- Ta5Cr (C2/m, no. 12), under uniaxial strain of +1% in the [001] direction: PBEsol average DOS within approximately ±0.2 eV of the Fermi level 1.210 states/eV per atom, E_strain 0.965 meV atom⁻¹, uniaxial stress (+ tensile, − compressive) 1.815 GPa
- ordered W0.8Mo0.2C (P-6m2, no. 187): rVV10 average DOS within approximately ±0.2 eV of the Fermi level 0.153 states/eV per atom
- Pd2Si (P4/nmm, no. 129): r2SCAN average DOS within approximately ±0.2 eV of the Fermi level 0.126 states/eV per atom, Drude ħω_p (rms average over x, y and z) 3.591 eV, Drude ħω_p (ab-plane component) 3.713 eV, c-axis Drude plasma frequency 3.334 eV, direction-averaged ρλ 29.64 10⁻¹⁶ Ω m², ρλ figure of merit for basal-plane transport 26.96 10⁻¹⁶ Ω m²; vs expt.: Pd2Si (P-62m): plasma energy 2.8 eV (Drude fit to optical constants)
- TiNbCN (P4/mmm, no. 123), at the lattice parameters of ZrNbCN: r2SCAN average DOS within approximately ±0.2 eV of the Fermi level 0.439 states/eV per atom, Fermi-surface average of vF 6.535 10⁵ m/s
- Zr3V3SiAs2 (P-62m, no. 189), at the lattice parameters of Zr3Ti3SiAs2: PBEsol average DOS within approximately ±0.2 eV of the Fermi level 0.801 states/eV per atom, spin polarization around the Fermi energy 49.20 %, maximum local spin moment 0.960 μ_B
- Pt2AuCu5 (I4/mmm, no. 139): vdW-DF-cx average DOS within approximately ±0.2 eV of the Fermi level 0.353 states/eV per atom
- Si2CGe (Pmm2, no. 25), under uniaxial strain of -0.75% in the [010] direction: LDA average DOS within approximately ±0.2 eV of the Fermi level 0.188 states/eV per atom, Fermi-surface average of vF 5.490 10⁵ m/s
- Mo (Ibam, no. 72): PBEsol average DOS within approximately ±0.2 eV of the Fermi level 1.063 states/eV per atom
- InB3Sb2As2 (R3m): WC average DOS within approximately ±0.2 eV of the Fermi level 0.147 states/eV per atom
- MgRh2NiC (P4/mmm, no. 123), (110) plane strained biaxially by -0.8%: HSE06 average DOS within approximately ±0.2 eV of the Fermi level 0.079 states/eV per atom, E_strain 1.868 meV atom⁻¹, ⟨σ∥⟩ (tension positive) -3.120 GPa
- Ni7Hg (Fm-3m, no. 225): OFR2 average DOS within approximately ±0.2 eV of the Fermi level 1.292 states/eV per atom, spin polarization around the Fermi energy -72.51 %, maximum local spin moment 0.621 μ_B
- Sc2AgZn (P4/mmm): r2SCAN average DOS within approximately ±0.2 eV of the Fermi level 0.664 states/eV per atom, Fermi-surface average of vF 3.473 10⁵ m/s, Drude ħω_p (rms average over x, y and z) 3.969 eV, Drude ħω_p (ab-plane component) 4.266 eV, c-axis Drude plasma frequency 3.296 eV, direction-averaged ρλ 13.88 10⁻¹⁶ Ω m²
- Fe (Fm-3m, no. 225), 5 GPa: LDA (remark: doubtful) average DOS within approximately ±0.2 eV of the Fermi level 1.534 states/eV per atom, Fermi-surface average of vF 3.953 10⁵ m/s, Voigt–Reuss–Hill shear modulus 206.9 GPa, polycrystalline Young's modulus (Hill) 522.4 GPa, C11 533.8 GPa, C12 283.3 GPa; vs expt.: Fe (Im-3m) at ambient pressure: shear modulus 80 GPa (99.9+% purity); Fe (α, Im-3m) at ambient pressure: Young's modulus 210 GPa (293 K)
- MoSi2 (P4/mmm, no. 123): rev-vdW-DF2 average DOS within approximately ±0.2 eV of the Fermi level 0.621 states/eV per atom
- Ca2Co3Au (R-3m): r2SCAN average DOS within approximately ±0.2 eV of the Fermi level 0.600 states/eV per atom, spin polarization around the Fermi energy -59.40 %, maximum local spin moment 1.680 μ_B
- VW (Pm-3m): LAK average DOS within approximately ±0.2 eV of the Fermi level 0.880 states/eV per atom, Fermi-surface average of vF 5.391 10⁵ m/s, Drude ħω_p (rms average over x, y and z) 7.453 eV, direction-averaged ρλ 5.777 10⁻¹⁶ Ω m²
- GeNb3C3Sn (Pmm2, no. 25), (001) plane strained biaxially by +1%: HSE06 average DOS within approximately ±0.2 eV of the Fermi level 0.378 states/eV per atom
- SrAg3Si2 (P6/mmm, no. 191): PBEsol average DOS within approximately ±0.2 eV of the Fermi level 0.469 states/eV per atom, Drude ħω_p (rms average over x, y and z) 5.396 eV, Drude ħω_p (ab-plane component) 5.072 eV, c-axis Drude plasma frequency 5.992 eV, direction-averaged ρλ 12.09 10⁻¹⁶ Ω m², ρλ figure of merit for basal-plane transport 12.50 10⁻¹⁶ Ω m²
- Hf2SnSe4Te2 (P3m1): r²SCAN+D3(BJ) average DOS within approximately ±0.2 eV of the Fermi level 0.142 states/eV per atom
- Ba2AlAu (P3m1, no. 156), at the lattice parameters of Ba2MgAu: SG4 average DOS within approximately ±0.2 eV of the Fermi level 1.187 states/eV per atom, Fermi-surface average of vF 2.543 10⁵ m/s, Drude ħω_p (rms average over x, y and z) 2.440 eV, Drude ħω_p (ab-plane component) 2.576 eV, c-axis Drude plasma frequency 2.144 eV, direction-averaged ρλ 25.02 10⁻¹⁶ Ω m²
- Zr2O (P-31m, no. 162): rev-vdW-DF2 average DOS within approximately ±0.2 eV of the Fermi level 0.465 states/eV per atom
- Mn3Pt2 (P4/mmm, no. 123), under uniaxial strain of -1% in the [100] direction: r2SCAN (remark: not the ground state) average DOS within approximately ±0.2 eV of the Fermi level 0.360 states/eV per atom, spin polarization around the Fermi energy -32.93 %, maximum local spin moment 4.179 μ_B
- Sr2IrNi (R3m): vdW-DF2 average DOS within approximately ±0.2 eV of the Fermi level 1.465 states/eV per atom, Fermi-surface average of vF 1.879 10⁵ m/s
- TaNTe (R-3m, no. 166): revTPSS average DOS within approximately ±0.2 eV of the Fermi level 0.302 states/eV per atom
- Zr2TaSiC4 (P3m1, no. 156), (11-20) plane strained biaxially by +3%: SCAN average DOS within approximately ±0.2 eV of the Fermi level 0.396 states/eV per atom
- CaAgCu (P4/nmm, no. 129): TM average DOS within approximately ±0.2 eV of the Fermi level 0.474 states/eV per atom
- Mg2CoSn (P6_3/mmc, no. 194), under uniaxial strain of +2% in the [11-20] direction: BLYP average DOS within approximately ±0.2 eV of the Fermi level 0.585 states/eV per atom
- MoCuZn (P4mm, no. 99): MS1 average DOS within approximately ±0.2 eV of the Fermi level 0.510 states/eV per atom
- FeB2 (Pmmn): r2SCAN average DOS within approximately ±0.2 eV of the Fermi level 0.248 states/eV per atom
- Ag3SeF2 (Immm, no. 71): MS-PBEl average DOS within approximately ±0.2 eV of the Fermi level 0.243 states/eV per atom
- Zr2Al3 (P4/m): rSCAN average DOS within approximately ±0.2 eV of the Fermi level 0.485 states/eV per atom
- NbRh2Zn (P4/mmm, no. 123): HISS average DOS within approximately ±0.2 eV of the Fermi level 0.645 states/eV per atom, Fermi-surface average of vF 5.238 10⁵ m/s